Calculated properties

LDA predicts that 1T-TiSe2 in No. 164 has a lowest optical phonon frequency at Γ (imaginary shown as negative) of 143.0 cm-1. PBEsol predicts that Co3NiSi4 in R3 has a cell length a of 6.215 Å, a lattice parameter c of 7.649 Å, a ρ of 6.771 g/cm³, an avg. NN distance r_NN of 2.306 Å, a shortest Co nearest-neighbour distance of 2.297 Å and a maximum first-shell Co–neighbour separation r_max of 2.735 Å. PBEsol gives Al2 Ga4 P5 Sb1 in No. 6 a formation energy from the elements of -0.35 eV/atom. PBE+D3(BJ) gives Ga1 In3 Se2 Te2 in No. 156 a cell length a of 4.104 Å, a lattice parameter c of 16.89 Å, a ρ of 5.575 g/cm³, an avg. NN distance r_NN of 2.677 Å, a shortest Ga nearest-neighbour distance of 2.605 Å and a maximum first-shell Ga–neighbour separation r_max of 2.690 Å. r2SCAN predicts that an isolated sheet of S1 Se1 W1 (strained +0.8% along both in-plane axes) has a theoretical E_gap of 1.59 eV. PET-OMat-S (machine-learned potential) predicts that Nb1 O8 V3 in No. 10 (remark: without LO-TO splitting) has a top zone-centre optical mode of 839 cm-1. PBEsol predicts that Fe6 Ge3 Lu1 Si3 in No. 187 (↑↓↑↓ spin stacking of (0001) planes) has a magnetic moment per atom of 0.00 Bohr magnetons per atom. PET-MAD-S 1.6+D3(BJ) (machine-learned potential) predicts that Ga1 In1 Sb2 in No. 156 (+2% axial strain in the [1-100] direction) has a cell volume per atom of 31.8 Å³/atom. PBE+D3(BJ) gives MoReS2Se2 in Cm (-1.6% uniaxial strain along [010]) a cell volume per atom of 18.1 Å³/atom. PET-OMat-S (machine-learned potential) predicts that FeB-type TiSi (-1% axial strain in the [010] direction) has a lowest optical phonon frequency at Γ (imaginary shown as negative) of 167.5 cm-1. PBE gives Al1 Ga1 N2 in No. 156 (-1.2% (0001) biaxial strain) a strain along the (0001) plane normal of 0.569 %. r2SCAN predicts that N5 Nb3 Ta1 V1 in No. 160 has an average DOS within approximately ±0.2 eV of the Fermi level of 0.538 states/eV per atom. PBEsol predicts that dhcp Al (+3% (0001) biaxial strain) has a lowest optical phonon frequency at Γ (imaginary shown as negative) of 93.28 cm-1. HSE06@PBE gives B2 Ca1 Li4 O6 in No. 58 (+3% equibiaxial strain in (100), other strain components zero) a theoretical lowest direct bandgap of 6.153 eV. PBEsol gives matlockite PbFCl a cell length a of 4.065 Å, a lattice parameter c of 7.185 Å, a ρ of 7.318 g/cm³, an avg. NN distance r_NN of 2.701 Å, a shortest Cl nearest-neighbour distance of 3.059 Å and a maximum first-shell Cl–neighbour separation r_max of 3.565 Å. As measured, it has a = 4.1, c = 7.22 Å (matlockite, single crystal, X-ray rotation and Laue) and a density of 7.05 g/cm³ (tetragonal, 298 K). PBE predicts that Hg2 Se3 Zn1 in No. 5 (remark: doubtful) has an average ε_∞ of 8.659 and a directionally averaged long-wavelength refractive index of 2.943. PBEsol predicts that Pt4As7Sb in R3 has a cell volume per atom of 18.4 Å³/atom. PBEsol gives Ge1 Si7 in No. 146 ([1-100]–[0001] shear strain: +2.25%) an avg. NN distance r_NN of 2.353 Å, a shortest Ge nearest-neighbour distance of 2.405 Å and a maximum first-shell Ge–neighbour separation r_max of 2.428 Å. r2SCAN gives Co2 Ni1 Si6 in No. 139 a formation energy from the elements of -0.43 eV/atom. HSE03 gives Bi1 La1 O3 in No. 161 (under 5 GPa pressure) a theoretical E_gap of 4.17 eV. PET-OMat-S (machine-learned potential) predicts that Nb1 P1 in No. 109 (-3% equibiaxial strain in (110), other strain components zero) (remark: without LO-TO splitting) has a top zone-centre optical mode of 430 cm-1. As measured, unstrained Nb1 P1 (non-centrosymmetric body-centred tetragonal (NbAs type), I41md) has a highest zone-centre phonon of 389.2 cm⁻¹ (single crystal, 300 K, polarized micro-Raman). PBEsol predicts that CsCl-type ScRu (-1.5% axial strain in the [110] direction) has a theoretical E_gap of 0.00 eV. r2SCAN predicts that Au1 Te2 Tl1 in No. 119 (-2.25% equibiaxial strain in (001), other strain components zero) has an average DOS within approximately ±0.2 eV of the Fermi level of 0.500 states/eV per atom, a ⟨v_F⟩ of 6.378 10⁵ m/s, a strain energy of 6.340 meV atom⁻¹ and a mean biaxial stress (tension positive) of -1.642 GPa. PBE gives Ge1 Ni1 in No. 194 an average DOS within approximately ±0.2 eV of the Fermi level of 0.473 states/eV per atom and a ⟨v_F⟩ of 7.102 10⁵ m/s. PBEsol predicts that tetragonal BaTiO3 in P4mm (at 8 GPa) (remark: doubtful) has a lowest optical phonon frequency at Γ (imaginary shown as negative) of -58.21 cm-1. PBE gives Cu4 Li1 Y1 in No. 216 (-2.25% axial strain in the [110] direction) a cell volume per atom of 15.3 Å³/atom. PBEsol predicts that Al1 As1 Ga1 Sb1 in No. 156 (under 0.5 GPa pressure) has a cell length a of 4.147 Å, a lattice parameter c of 6.844 Å, a ρ of 4.780 g/cm³, an avg. NN distance r_NN of 2.503 Å, a shortest As nearest-neighbour distance of 2.459 Å and a maximum first-shell As–neighbour separation r_max of 2.505 Å. r2SCAN+rVV10 gives a sheet of GeAsSe a theoretical lowest direct bandgap of 2.254 eV. r2SCAN+rVV10 predicts that CdI2-type FeBr2 has an average DOS within approximately ±0.4 eV of the Fermi level of 0.724 states/eV per atom and a highest spin moment of any atom of 3.575 Bohr magnetons. In the lab, FeBr2 (P-3m1) shows an ordered moment of 4.4 μB (hexagonal, for Fe, neutron diffraction). PET-OMAD-S (machine-learned potential) gives layered LiCoO2 in R-3m (+1.5% uniaxial strain along [0001], other dimensions held) a strain energy of 1.241 meV atom⁻¹ and a uniaxial normal stress (compression negative) of 3.377 GPa. r2SCAN predicts that fergusonite YNbO4 (remark: doubtful) has an electron effective mass m* of 1.64 m_e. rev-vdW-DF2 predicts that Mn4 Se1 Te3 in No. 25 ([100]–[001] shear strain: +3.6%) has a highest spin moment of any atom of 3.565 Bohr magnetons, a strain energy of 1.255 meV atom⁻¹ and a tangential stress of 0.450 GPa.